How well do first-principles methods describe K3LuV2O8 (P-3m1)?

### Lattice constant c
| source | value | notes |
|---|---|---|
| HSE06 | 7.568 Å | calculated |
| PBE+U | 7.647 Å | calculated |
| r2SCAN | 7.487 Å | calculated |
| measured | 7.578 Å | 293 K, diffraction |

### Lattice constant a
| source | value | notes |
|---|---|---|
| HSE06 | 5.888 Å | calculated |
| PBE+U | 5.944 Å | calculated |
| r2SCAN | 5.865 Å | calculated |
| measured | 5.855 Å | 293 K, diffraction |

### Volume
| source | value | notes |
|---|---|---|
| r2SCAN+D3(BJ)-ATM | 15.72 Å³/atom | calculated |
| PBEsol | 15.84 Å³/atom | calculated |
| BEEF-vdW | 17 Å³/atom | calculated |
| r2SCAN+SOC | 15.92 Å³/atom | calculated |
| r2SCAN+rVV10 | 15.61 Å³/atom | calculated |
| r2SCAN | 15.93 Å³/atom | calculated |
| HSE06 | 16.23 Å³/atom | calculated |
| PET-MAD-S 1.6+D3(BJ) (machine-learned potential) | 15.59 Å³/atom | calculated |
| PBE | 16.68 Å³/atom | calculated |
| SevenNet-0 (machine-learned potential) | 16.69 Å³/atom | calculated |
| PBE+U | 16.71 Å³/atom | calculated |
| measured | 16.07 Å³/atom | 293 K, diffraction |